First-principles data

## α-cristobalite silicon dioxide, uniaxial [110] strain of -1%
PBE0@PBE results
theoretical direct band gap: 8.048 eV
experimental value: unstrained SiO2 (P42/mnm): optical gap 8.75 eV (single crystal, 290 K, optical absorption threshold)

## Cu2GaAl2 in P3m1
DFT (PBE) results
electronic density of states near the Fermi level (within about 0.2 eV): 0.312 states/eV per atom